GGA-PBEsol gives Sr2FeCoO6 in P4/mmm an average volume per atom of 10.8 Å³/atom. GGA-PBEsol predicts that KSbO3 in #62 (ε_biax = +2.4% in the (100) plane) has an average volume per atom of 13.1 Å³/atom. As measured, unstrained KSbO3 (R-3) has a volume of 15.11 Å³/atom (diffraction). DFT-LDA predicts that ordered Ge0.5Si0.5 in #225 has an average volume per atom of 17.0 Å³/atom. PW91 predicts that Ni2AlAs in #26 (ε_biax = +1% in the (100) plane) has an average volume per atom of 13.8 Å³/atom.